Within DFT-PBEsol, SnSi$_{7}$ (P$\bar{4}$m2, #115) is found to have a B$_{0}$ of 84 GPa. Within PET-OMAD-S (machine-learned potential), CaF2-type nickel disilicide (shear strain of +4.5% between the [001] and [110] directions) is found to have an energy relative to the unstrained structure of 4.275 meV per atom and a τ of 2.375 GPa. Within revTPSS, TiHfCP (P3m1, #156) is found to have a cell volume per atom of 13.8 Å^3/atom. Within DFT (LDA), CsSn (Cmcm) is found to have an enthalpy of formation of -0.27 eV atom⁻¹. Within DFT-PBEsol, SiSn (P6$_{3}$mc, #186) (+2.25% biaxial strain in (0001), no Poisson relaxation) is found to have an energy relative to the unstrained structure of 12.16 meV per atom and a half-trace of the in-plane stress tensor (compression negative) of 3.086 GPa. Within RPBE, IrRhAl$_{2}$ (P4/mmm, #123) (superlattice with a 1 + 1 repeat) is found to have a direction-averaged resistivity scaling figure of merit (ρ$_{0λ}$) of 19.54 10⁻¹⁶ Ω m², a resistivity–mean free path product in the basal plane of 19.30 10⁻¹⁶ Ω m², a bulk resistivity × MFP, c direction of 20.03 10⁻¹⁶ Ω m², a polycrystalline Poisson's ratio ν (Hill average) of 0.303, a longitudinal sound speed in the polycrystalline material of 5.582 km/s and a transverse wave speed c$_{T}$ in a polycrystalline solid of 2.969 km/s. A-type lanthanum oxide (uniaxially strained by -1% along [11$\bar{2}$0]) was studied in HSE06@PBE, where its calculated energy band gap equals 5.69 eV. Measurements on unstrained La2O3 (P-3m1) find a band gap of 5.34 eV (optical spectra). Ta2Mo2CN (I-4m2) was studied in MACE-MPA-0 (machine-learned potential), where its cell volume per atom equals 12.7 Å^3/atom. rock-salt silver bromide (Fm$\bar{3}$m, #225) was studied in GFN1-xTB (tight binding), where its cell volume per atom equals 25.1 Å^3/atom. Experiment gives it a volume of 24.04 Å³/atom (diffraction). Within WC, KZnP (P$\bar{6}$m2, #187) is found to have a conduction-band effective mass of 0.13 m₀. Within SevenNet-l3i5 (machine-learned potential), NbTiMo (I4mm) (remark: without LO-TO splitting) is found to have a highest Γ-point phonon frequency of 203 cm^-1. Within HSE06@PBE, cubic potassium tantalate (P = 4 GPa) is found to have a calculated energy band gap of 3.98 eV. In experiments on KTaO3 (Pm-3m) at ambient pressure, the band gap is 3.4 eV.